Calculated properties

* CuAlS2 (P63/mmc): r²SCAN (remark: without LO-TO splitting) highest optical phonon frequency at Γ 503 1/cm [experimental value: CuAlS2 (I-42d): highest zone-centre phonon = 446 cm⁻¹ (single crystal, 300 K, Raman scattering)]